Computed values

crystal, space group, case, theory, remark, result, observed
ordered TiRu2Sn0.5Ge0.5, I4_1/amd, -, DFT-HSE06, -, calculated min. direct gap 0.72 eV; calculated E_gap with SO coupling 0.72 eV, -
Na4Hf2Si3O12, R-3c, -, DFT-r2SCAN, -, calculated energy gap 5.09 eV, -
YPt5As, P4/mmm, -, DFT-r2SCAN, -, bulk elastic modulus 192 GPa, -
Na2Yb9Sn3O4(010), Cmmm, -, DFT-r2SCAN, "on (010), N next to Na and Yb, H to O", "EFS(NH3 dissociation, adjacent fragments, r²SCAN) -0.49 eV", -
MnAl2O5, C2/c, -, DFT-r2SCAN, -, calculated energy gap 1.93 eV, -
LiCaH3, P6_3/mmc, -, r2SCAN+rVV10, -, volumetric mass density 1.36 g/cm3; E_hull (compound itself excluded from the hull) 72 meV/atom; cohesive energy per atom 2.71 eV/atom, -
KScSe2, R-3m, "neutral Se vacancy, μ_Se at the Se-rich limit", DFT-r2SCAN, -, ΔEf 4.47 eV, -
Nb3Pb, P4/nmm, -, DFT-r2SCAN, -, formation energy per atom 0.10 eV/atom, Nb3Pb (Pm-3n): formation enthalpy -41.6 kJ/mol (high-temperature direct synthesis calorimetry)
Ga3P6N13(11-20), R3m, -, DFT-r2SCAN, -, electron work function 7.06 eV, -
Ta2O5, I41/amd, -, DFT-HSE06, -, calculated min. direct gap 4.30 eV; calculated E_gap with SO coupling 3.78 eV, "Ta2O5 (Amm2): band gap 4.0 eV (powder, diffuse reflectance); Ta2O5 (phase not stated): band gap 3.85 eV (crystalline)"
Ag2Te3O8, P-1, -, DFT-r2SCAN, -, shear modulus of elasticity 30 GPa; Young's modulus 74 GPa, -
HgBe2Se3, C222_1, -, r2SCAN+rVV10, -, calculated energy gap 1.86 eV, -
YGa6, P4/nbm, -, DFT-r2SCAN, -, formation energy per atom -0.34 eV/atom, -
BiSc4IrSb4I30, P1, Mg dopant on a Sc site, "the study of a defect (r2SCAN+rVV10, along one configuration coordinate)", -, defect Huang-Rhys factor S 13.8; room-temperature linewidth of the acceptor emission band 0.27 eV, -
KBaInP2, C2/m, -, r2SCAN+rVV10, -, atomic volume 30.4 Å³/atom, -
ErScNi(10-10), P-62m, nonmagnetic calculation, DFT-r2SCAN, -, electron work function 2.72 eV, -
ordered CuIn0.5Ga0.5Pb2, Ima2, -, DFT-r2SCAN, -, magnetic moment per atom 0.00 μ_B/atom, -
Sr16Ag2Zr3Ti11O48, P1, -, r2SCANh, -, calculated energy gap 1.19 eV, -
Mg5TeSe4, I4/m, -, DFT-HSE06, -, calculated min. direct gap 2.48 eV; calculated E_gap with SO coupling 2.08 eV, -
ZrCu2As2, P-3m1, -, r2SCAN+rVV10, -, formation energy per atom -0.59 eV/atom, -
Ni2As, Cmc2_1, -, DFT-r2SCAN, -, volumetric mass density 8.72 g/cm3; E_hull (compound itself excluded from the hull) 10 meV/atom; cohesive energy per atom 4.30 eV/atom; total density of states (TDOS) at EF 0.34 per eV per atom, -
Tl2CS3(201), Cmcm, -, r2SCAN+rVV10, perhaps lowered by a distortion, surface energy 0.22 J/m2, -
Cs8Co3MnW2Re2N14, P1, -, DFT-r2SCAN, -, volumetric mass density 5.91 g/cm3; E_hull (compound itself excluded from the hull) 75 meV/atom; cohesive energy per atom 4.44 eV/atom, -
Nb8FeSi3, P422, -, DFT-r2SCAN, -, maximum local magnetic moment 1.80 Bohr magnetons; saturation magnetization 0.00 T; abs((N_↑ − N_↓)/(N_↑ + N_↓)) at EF 0.00 %; energy of the lowest non-ferromagnetic order relative to the ferromagnetic state -10 meV per magnetic atom, -
Ba2InSb2F, P4_2/mcm, -, r2SCAN+rVV10, -, shear modulus of elasticity 18 GPa; Young's modulus 47 GPa, -
Cs2CuVTe4, Fddd, "neutral Cu vacancy, μ_Cu at the Cu-rich limit", r2SCAN+rVV10, -, ΔEf 1.07 eV, -
CdAl2Te4, Pc, -, DFT-HSE06, -, calculated min. direct gap 2.55 eV, -
AlSiAs, P3m1, -, DFT-r2SCAN, -, atomic volume 22.0 Å³/atom, -
La3YO3(O2)3, P-1, -, DFT-HSE06, -, magnetic moment per atom 0.00 μ_B/atom, -
GeSbO3(AsO4), P-1, -, r2SCAN+rVV10, -, shear modulus of elasticity 34 GPa; Young's modulus 87 GPa, -
Ca9Sb2Te6, P-31m, neutral Te vacancy, r2SCAN+rVV10, -, net magnetic moment of the vacancy supercell relative to the pristine supercell 0.00 Bohr magnetons, -
Sm2Ni2Si2Br, P-4m2, -, DFT-r2SCAN, -, volumetric mass density 6.20 g/cm3; E_hull (compound itself excluded from the hull) 23 meV/atom; total density of states (TDOS) at EF 0.32 per eV per atom, -